Calculations on neutral antisite magnesium on the zinc sublattice in MgZnSi2N4 (P21, No. 4) (32-atom cell, chemical potentials of the pure elements) with MACE-MPA-0 (machine-learned potential) yield a defect formation energy of -1.58 eV. With PBE, we obtain for B19 TiPt(001) (film thickness 9.6 Å) a work function of 3.45 eV. Calculations on a neutral native oxygen interstitial in HfZrSi2O8 (I-4m2, No. 119) (36-atom cell, chemical potentials of the pure elements) with WC (remark: doubtful: it includes the strain energy of another functional's geometry) yield a defect formation energy of 1.95 eV. With PBEsol, we obtain for Mo3Al(010) (Immm, No. 71) (film thickness 4.4 Å) a mean distance to the nearest neighbour of 2.586 Å, a distance between the film's outermost nuclei of 2.325 Å and a shortest distance between two atoms of 2.501 Å. Measurements on MgZn3O4 (alloy, P63mc) find a band gap of 3.83 eV (film, optical absorption). Calculations on a neutral oxygen monovacancy (site 1 of 4) in MgZn3O4 (Pm, No. 6) (supercell of 32 atoms) with r2SCAN yield a calculated widest gap near the Fermi level of 2.608 eV and a calculated gap between filled and empty levels of 2.608 eV. Calculations on quartz-type GeO2(0001) (film thickness 17.1 Å) with HSE06 yield an ionization potential of 9.66 eV. Calculations on a neutral palladium monovacancy in a sheet of PdS2 (24-atom supercell, S-rich conditions) with MACE-MPA-0 (machine-learned potential) yield a defect formation energy of 1.16 eV. Calculations on a 2D sheet of LiAuI4 (P21/c, No. 14) (2-layer stack) with r2SCAN+D3(BJ) yield an ionization potential of 6.37 eV. With PBE+D3(BJ), we obtain for Re2Mo2S3Se2Te3 (Cm) a volume of 20.1 Å³ per atom. In experiments on Sb2Se3 (Pnma), the electron affinity is 4.15 eV. Calculations on a 2D sheet of Sb2Se3 (Pnma, No. 62) (4-layer stack) with r2SCAN+rVV10 yield an electron affinity of 4.20 eV. With PBEsol, we obtain for a neutral native copper interstitial in CuAg7O4 (R-3m, No. 166) (24-atom cell, chemical potentials of the pure elements) a defect formation energy of 0.54 eV. Calculations on the (001) surface of tetragonal WSi2 (I4/mmm) (11.7 Å film) with PBE yield a density of states within about 0.2 eV of the Fermi level of 0.496 states/eV per atom. With vdW-DF-cx, we obtain for strontium on the scandium site in ScCu2N2Cl (P-6m2, No. 187) (substituted fraction x = 1/4) a density of states within about 0.4 eV of the Fermi level of 0.784 states/eV per atom. With PBE+D3(BJ), we obtain for W3MoSe4Te3S (Pm) a mean distance from W to its 6 nearest neighbours of 2.604 Å. Calculations on WMoS3O (Amm2, No. 38) with PET-MAD-S 1.6 (machine-learned potential) (remark: doubtful: the cell and its end members may not have kept one structure) yield an energy of mixing from WMoO4 and WMoS4 in the Cmmm structure of 106.9 meV/atom. With HSE06@PBE, we obtain for a sheet of InGaSe2 (R3m) (2 layers) a calculated smallest direct gap of 1.729 eV.